Calculated properties

r2SCAN meta-GGA run on Sc4Ir3 (R-3m), uniaxially strained by -1% along [11-20] finished: atomic volume = 18.5 Å^3/atom
HSE06 hybrid DFT run on Zr2CdAl (P4/mmm) finished: atomic volume = 20.3 Å^3/atom
WC run on Cu3Al (Pm-3m), constrained to the Ni3Al lattice finished: near-Fermi-level density of states (DOS, window half-width ≈ 0.2 eV) = 0.280 states/eV per atom, average Fermi velocity = 10.80 10⁵ m/s
DFT (PBEsol) run on ScAg5As (P4/mmm) finished: enthalpy of formation = 0.01 eV/atom
DFT (PBEsol) run on Au3Ge (I4/mmm) finished: polycrystalline P-wave velocity = 3.203 km s⁻¹, shear sound speed (polycrystalline) = 1.032 km s⁻¹, Debye characteristic temperature from elastic data = 135.5 K
HSE06 hybrid DFT run on Zn2InBi2 (I4/mmm) finished: near-Fermi-level density of states (DOS, window half-width ≈ 0.2 eV) = 0.281 states/eV per atom
rev-vdW-DF2 run on Mo4S6TeSe (Pm) finished: conduction-band effective mass = 0.64 m_e
rigid-ion Morse (force field) run on LiAlO2 (P63/mmc), 12 GPa finished: atomic volume = 9.3 Å^3/atom; vs observed: LiAlO2 (P41212) at ambient pressure: volume = 10.43 Å³/atom (345 K, diffraction)
optPBE-vdW run on Pt7NiGe4 (C2/m) finished: enthalpy of formation = -0.27 eV/atom
HSE12s run on cubic antiperovskite Ca3GeO (Pm-3m) finished: theoretical bandgap energy = 0.51 eV; vs observed: Ca3GeO (Imma): band gap = 0.8 eV (powder, diffuse reflectance)
DFT (PBEsol) run on Cu9In4 (P-43m) finished: atomic volume = 14.2 Å^3/atom
HSE06 hybrid DFT run on Ca2NiN2 (I4/mmm) finished: atomic volume = 15.5 Å^3/atom; vs observed: volume = 15.56 Å³/atom (297 K, diffraction)
DFT (PBEsol) run on VRhCoPd (Pmmm) (remark: doubtful) finished: near-Fermi-level density of states (DOS, window half-width ≈ 0.2 eV) = 0.683 states/eV per atom, average Fermi velocity = 2.919 10⁵ m/s, DOS spin polarization near EF = -55.26 %, maximum local spin moment = 1.085 Bohr magnetons, magnetocrystalline anisotropy energy E_MCA (positive favors an easy axis) = 0.023 meV per atom, Ku = 0.286 MJ/m³
PET-MAD-S 1.6 (machine-learned potential) run on In4Al2Sb3As3 (P3m1) finished: atomic volume = 29.7 Å^3/atom
r2SCAN meta-GGA run on TlPbI3 (Cmcm) (remark: doubtful) finished: mh* (harmonic average over directions) = 0.758 m_e
DFT (PBEsol) run on Zn4NiCuGa2 (P4/mmm) finished: atomic volume = 13.7 Å^3/atom
r²SCAN+D3(BJ) run on BTe3O3F15 (P63/m), biaxial ε∥ = +3%, (0001) plane finished: strain energy Es = 2.951 meV per atom, average in-plane stress (tensile positive) = 0.962 GPa
r²SCAN+D3(BJ)-ATM+SOC run on TaWSSe3 (P-3m1), at 8 GPa finished: atomic volume = 18.5 Å^3/atom
HSE06 hybrid DFT run on ZrVMo2N4 (P2/m), P2/m-ordered, unlike-pair fraction 44% finished: theoretical bandgap energy = 0.00 eV
PET-OMat-S (machine-learned potential) run on AgFe2GaTe4 (P1) (remark: not the ground state) finished: enthalpy of formation = 0.01 eV/atom
DFT (PBEsol) run on NaSc2BiO6 (R3) (remark: doubtful) finished: mh* (harmonic average over directions) = 4.665 m_e
TM run on CuBC4N4 (P-43m), -2% biaxial strain in the (110) plane finished: strain energy Es = 1.442 meV per atom, average in-plane stress (tensile positive) = -0.679 GPa
DFT (PBEsol) run on LiMgFeO3 (Imm2), uniaxially strained by -1.5% along [001] (remark: doubtful: it relaxed to a cell whose proportions differ from the given one's by over 8%) finished: mh* (harmonic average over directions) = 1.531 m_e, maximum local spin moment = 3.805 Bohr magnetons, strain energy Es = 1.500 meV per atom, uniaxial stress σ (positive in tension) = -3.356 GPa
DFT (PBEsol) run on NaFeSb2O6 (R3) (remark: not the ground state; doubtful: it relaxed to a cell whose proportions differ from the given one's by over 8%) finished: magnetic moment = 0.50 μB per atom
BEEF-vdW run on Ti2Cu3Ni (Cmmm), constrained to the Ti2Cu3Al lattice finished: magnetic moment = 0.32 μB per atom
r2SCAN meta-GGA run on YLuLa2O6 (P-3m1) finished: enthalpy of formation = -3.54 eV/atom
r2SCAN meta-GGA run on LuNi5 (P6/mmm) finished: magnetic moment = 0.31 μB per atom
DFT-LDA run on IrSeBr (Pmmn), 2 GPa finished: atomic volume = 21.3 Å^3/atom
r2SCAN meta-GGA run on GeSi5 (C222) finished: atomic volume = 20.5 Å^3/atom
r²SCAN+rVV10 run on TiNi6Si (P4/mmm) finished: near-Fermi-level density of states (DOS, window half-width ≈ 0.2 eV) = 0.425 states/eV per atom
HSE06+D3(BJ) run on Mo3S2Se4 (Cm), biaxial ε∥ = +2.25%, (001) plane finished: theoretical minimum direct band gap = 1.898 eV
SG4 run on Ta3W2CN4 (P3m1) finished: atomic volume = 10.5 Å^3/atom